Simulation summary

rhombohedral InGa₄P₂As₃ (R3m), +2.4% biaxial strain in the (0001) plane
functional: r2SCAN+rVV10+SOC
volume: 23 Å³/atom

tetragonal Zn₃S₂Te (I4̄m2), +1.2% biaxial strain in the (001) plane
functional: HSE06
lattice constant a: 4.066 Å
lattice constant c: 16.64 Å
density: 4.682 g/cm³
mean distance to the nearest neighbour: 2.429 Å
shortest distance from Te to its first shell of neighbours: 2.607 Å
longest distance from Te to its first shell of neighbours: 2.607 Å

tetragonal Ti₃Cu₂Zn (P4/mmm)
functional: PET-OMat-S (machine-learned potential)
formation energy: -0.1 eV/atom

Cu2ZnSiS4 (Pc), -0.75% biaxial strain in the (001) plane
functional: HSE06
calculated band gap: 3.1 eV
experiment: unstrained Cu2ZnSiS4 (α, orthorhombic): band gap = 3.25 eV

zinc-blende HgSe (F-43m)
functional: PBEsol
volume: 29 Å³/atom
experiment: volume = 28.15 Å³/atom (diffraction)

CsCl-type RhAl, +2% biaxial strain in the (111) plane
functional: r2SCAN
remark: without LO-TO splitting
highest zone-center phonon frequency: 305 cm-1

MgCd2STe2 (I-4m2)
functional: PET-OMAD-S (machine-learned potential)
formation energy: -0.6 eV/atom

monoclinic InSbTe₄ (C2/m)
functional: SevenNet-l3i5 (machine-learned potential)
formation energy: -0.1 eV/atom

BaSrGe (F-43m)
functional: HSE12
calculated smallest direct gap: 0.727 eV
hole mass (harmonic mean over directions): 0.594 m_e

rhombohedral In₂Al₅As₄Sb₃ (R3m)
functional: MACE-MPA-0 (machine-learned potential)
shear modulus (Hill average): 22.83 GPa
Young's modulus (Hill average): 60.10 GPa
elastic constant C11: 88.51 GPa
elastic constant C12: 35.65 GPa
elastic constant C13: 34.92 GPa
elastic constant C33: 103.5 GPa

3R-NbS₂ (R3m)
functional: LDA (VWN)
density of states within about 0.2 eV of the Fermi level: 0.942 states/eV per atom
mean Fermi velocity: 2.280 10⁵ m/s

cubic Pt₂CuAl (Fm3̄m)
functional: EAM (force field)
remark: without LO-TO splitting
highest zone-center phonon frequency: 249 cm-1

rhombohedral Ru₂CoAl₄ (R3̄m)
functional: SOGGA
calculated band gap: 0.0 eV

hexagonal TiNiAs (P6₃/mmc), on the lattice of HfNiAs
functional: r2SCAN
remark: without LO-TO splitting
highest zone-center phonon frequency: 336 cm-1

NaBaAs (P63/mmc)
functional: optPBE-vdW
lowest optical phonon at the zone centre (negative if imaginary): 64.70 cm⁻¹

tetragonal NiInSn (I4/mmm)
functional: PBEsol
calculated band gap: 0.0 eV